Simulation summary

DD-PBE0 run on Cs2PdHgBr6 (cesium palladium mercury bromide) (space group No. 139), ε_[100] = -1%, uniaxial finished: computed minimum vertical band gap = 2.497 eV
SOGGA11 run on LaY2ScP4 (lanthanum yttrium scandium phosphide) (space group No. 74) finished: enthalpy of formation = -1.8 eV atom⁻¹
DFT (r2SCAN) run on intermetallic VRuCoAg (space group No. 47) (remark: doubtful) finished: electronic density of states near the Fermi level (within about 0.2 eV) = 0.577 states/eV per atom, average band velocity magnitude at EF = 3.528 10⁵ m/s, electron spin polarization in an energy window around EF = -81.57 %, Hill-averaged shear modulus GH = 82.62 GPa, modulus of elasticity (Hill average) = 212.9 GPa, maximum spin magnetic moment on a single atom = 1.880 μ_B
DFT (PBEsol) run on Lu2MoO6 (lutetium molybdenum oxide) (space group No. 121) finished: elastic tensor component C33 = 229.2 GPa, elastic tensor component C44 = 38.48 GPa, Poisson's ratio (Voigt–Reuss–Hill average) = 0.354, isotropic aggregate VP = 5.207 km/s, vt (polycrystal) = 2.476 km/s, θD^el = 349.1 K
r2SCAN+rVV10 run on Mo2VReTe8 (space group Imm2) finished: enthalpy of formation = -0.3 eV atom⁻¹
DFT (r2SCAN) run on AgFeSnSe4 (space group Imma), -1% biaxial strain in the (001) plane finished: magnetization M = 0.1 μ_B/atom
WC run on L12 TiAl3 (space group No. 221), (001) in-plane biaxial strain of -1.5% finished: volume per atom = 15 Å^3/atom
hybrid DFT (HSE06) run on chalcopyrite CuGaSe2, (110) in-plane biaxial strain of -0.8% finished: εzz (z normal to the (110) plane) = 0.711 %
r2SCAN+rVV10 run on intermetallic MgCdCu3Ga (space group No. 186) finished: electronic density of states near the Fermi level (within about 0.4 eV) = 0.191 states/eV per atom
DFT (r2SCAN) run on Zr4HfTaMo2C8 (space group No. 12), (001) in-plane biaxial strain of -1% finished: volume per atom = 12 Å^3/atom
DFT (PBEsol) run on CoRu2Sb (space group Fm-3m) finished: element-resolved orbital moment for the most magnetic element = 0.141 μ_B
r2SCAN+D3(BJ) run on C4H20Cl6Ir2O6 (space group No. 2), ε_[100] = +1.5%, uniaxial (remark: doubtful) finished: conduction-band effective mass = 4.02 m_0
BLYP run on intermetallic MgCa (space group No. 221) finished: electronic density of states near the Fermi level (within about 0.2 eV) = 0.882 states/eV per atom, Hill-averaged shear modulus GH = 13.87 GPa, modulus of elasticity (Hill average) = 34.48 GPa, elastic tensor component C11 = 31.61 GPa, elastic tensor component C12 = 17.74 GPa, elastic tensor component C44 = 21.98 GPa
SevenNet-0 (machine-learned potential) run on Ba2AlSnP (space group P21/m) (remark: without LO-TO splitting) finished: top zone-centre optical mode = 438 cm⁻¹
hybrid DFT (HSE06) run on KTaO3 (space group Pm-3m) finished: bulk modulus B0 = 214 GPa [experimental value: bulk modulus 230 GPa]
BEEF-vdW run on LiYbSe2 (lithium ytterbium selenide) (space group No. 166) finished: conduction-band effective mass = 0.44 m_0
DFT (r2SCAN) run on intermetallic Ti2ZnGa (space group No. 123), (001) in-plane biaxial strain of +2.4% finished: cell length a = 4.099 angstrom, lattice parameter c = 3.707 angstrom, density = 6.155 g/cm^3, average nearest-neighbour interatomic distance = 2.763 angstrom, minimum first-shell distance around Zn = 2.763 angstrom, maximum distance from Zn to its first-shell neighbors = 2.898 angstrom
hybrid DFT (HSE06) run on AgCd2AlSe4 (silver cadmium aluminum selenide) (space group No. 8) finished: computed energy band gap = 1.2 eV
hybrid DFT (HSE06) run on orthorhombic GeS (space group Pnma), +5.4% shear strain between [100] and [010] finished: computed energy band gap = 1.7 eV [experimental value: unstrained GeS (orthorhombic layered, Pnma): band gap 1.69 eV (80 K, optical absorption)]
DFT (r2SCAN) run on intermetallic Pd5Cu (space group No. 187) finished: bulk modulus B0 = 179 GPa
DFT-LDA run on GeHfO3 (space group R3m) finished: volume per atom = 14 Å^3/atom
DFT (PBEsol) run on RuPd4Zn5 (space group P4/mmm) finished: enthalpy of formation = -0.4 eV atom⁻¹
mTASK run on tetrabasic lead sulfate (Pb5SO8) finished: computed energy band gap = 3.9 eV
DFT-LDA run on SrReF6 (space group R-3) finished: computed energy band gap = 1.1 eV
MACE-MPA-0 (machine-learned potential) run on intermetallic MnCo5Ga4 (space group No. 123) finished: volume per atom = 12 Å^3/atom
DFT (r2SCAN) run on intermetallic Cu4Zn5 (space group No. 139) finished: enthalpy of formation = -0.1 eV atom⁻¹
PET-OMAD-S (machine-learned potential) run on intermetallic NbWCu2Al4 (space group No. 21), ordered C222 structure finished: volume per atom = 14 Å^3/atom
HSE06+D3 run on C8H6N2S6 (space group No. 14) finished: volume per atom = 14 Å^3/atom [experimental value: volume 13.60 Å³/atom (150 K, diffraction)]
AM05 run on delafossite ScCuO2 (space group R-3m), +3% biaxial strain in the (0001) plane finished: conduction-band effective mass = 0.75 m_0
N12 run on Cd2FeHgTe4 (cadmium iron mercury telluride) (space group No. 25) finished: maximum spin magnetic moment on a single atom = 3.010 μ_B
PET-OMat-S (machine-learned potential) run on Fe7Pt2Co5 (space group P4/mmm) finished: elastic tensor component C44 = 108.5 GPa, Poisson's ratio (Voigt–Reuss–Hill average) = 0.322, isotropic aggregate VP = 5.224 km/s, vt (polycrystal) = 2.677 km/s, θD^el = 387.8 K
MACE-MPA-0 (machine-learned potential) run on intermetallic Ti4CuNi (space group No. 123) finished: elastic tensor component C44 = 85.53 GPa, Poisson's ratio (Voigt–Reuss–Hill average) = 0.338, isotropic aggregate VP = 6.155 km/s, vt (polycrystal) = 3.044 km/s, θD^el = 411.8 K